Computed values

formula & symmetry & case & experiment & functional & result \\
\hline
AuNaH2 & R-3m, rhombohedral & - & - & r2SCAN & formation energy per atom -0.23 eV/atom \\
rhombohedral barium titanate & - & - & volume = 12.84 Å³/atom (diffraction) & r2SCAN & V/N 13.0 Å^3/atom \\
K2HgCl2F2 & I4/mmm & - & - & rev-vdW-DF2 & magnetic moment 0.00 μB/atom \\
RhYSb & Pnma, orthorhombic & - & - & r2SCAN & magnetic moment 0.00 μB/atom \\
PdMgLiSb & F-43m, cubic & (110) facet & - & r²SCAN+rVV10 & vacuum work function 2.70 eV \\
TlBO3 & P6_322, hexagonal & - & - & r²SCAN+rVV10 & magnetic moment 0.00 μB/atom \\
TiC gate on 1.9 nm HfO2 with a 0.7 nm SiO2 interfacial layer, 3 N in the oxygen plane and 4 Al in the plane of contact & - & - & - & drift-diffusion with the PBEsol/HSE06 barrier & Vth 0.0280 V; Qch/q 10.4 10¹²/cm² \\
palladium (111) held at 150 °C & - & - & - & RPBE harmonic vibrations & νM–CO (atop) 446 1/cm; ν_C–O (on-top CO) 2055 1/cm \\
CuAl2-type NiTa2 & I4/mcm, tetragonal & - & - & r2SCAN & formation energy per atom -0.25 eV/atom \\
w-boron arsenide & - & - & BAs (zincblende, F-43m): density = 5.22 g/cm³ (300 K) & r2SCAN & theoretical density 5.21 g/cm3; signed distance to the hull of all other phases (positive above) 30 meV/atom; energy of cohesion 4.62 eV/atom \\
Li3P (lithium phosphide) & Fm-3m, cubic & - & - & r²SCAN+rVV10 & magnetic moment 0.00 μB/atom \\
TiLi2Cs2O4 & Ibam, orthorhombic & - & - & r2SCAN & V/N 16.5 Å^3/atom \\
Y2O3 with a four-coordinated vacancy next to tin under Δμ(O) = −4 eV conditions & - & - & - & VASP (PBEsol, Makov-Payne) & trap depth of the first electron 2.68 eV; optical trap depth E_opt for the first electron 3.95 eV \\
RhAuZn2 & Pmmm & - & - & r2SCAN & V/N 14.4 Å^3/atom \\
Al2H3F3 & R-3, rhombohedral & - & - & r2SCAN & theoretical density 2.44 g/cm3; signed distance to the hull of all other phases (positive above) 23 meV/atom; energy of cohesion 4.05 eV/atom \\
Pd4NaCsAs4 & C2/m, monoclinic & (001) facet, another cut & - & r2SCAN & γ_surf 0.44 J m-2 \\
AuBaGe3 & I4mm, tetragonal & (100) facet & - & r²SCAN+rVV10 & vacuum work function 3.68 eV \\
AlBiTeO6 & P312, trigonal & - & - & r²SCAN+D4 & magnetic moment 0.00 μB/atom \\
Ir3Ge7-type molybdenum antimonide & - & (111) facet & - & r2SCAN & vacuum work function 4.50 eV \\
boron in the (001) face of silicon at +3 percent strain with the arsenic chemical potential set to Δμ = −0.41 eV & - & - & - & VASP (PBE) & Δμ at which the surface clears -0.829 eV; distance in μ from phase coexistence 0.35 eV; E_seg -0.122 eV \\
FeCuSr2O5 & Pmmm, orthorhombic & neutral v_O & - & r²SCAN+U & vacancy-induced change in total magnetic moment 0.95 μ_B \\
defect chalcopyrite CdGa2Se4 & I-4 & - & volume = 25.28 Å³/atom (diffraction) & r²SCAN+rVV10 & V/N 25.5 Å^3/atom \\
GaIn3AsP3 region 0.5 µm thick with a doping level of 1 × 10¹⁵ cm⁻³ & - & - & - & VASP (mBJ) & reverse breakdown voltage 27.1 V; tunneling current density at breakdown (log10) -12.9 A/cm²; threshold energy for electron-initiated impact ionization 3.08 eV; electron drift velocity at breakdown 0.499 10⁷ cm/s \\
La2RhIr & Fm-3m & (110) surface & - & r²SCAN+rVV10 & γ_surf 1.08 J m-2 \\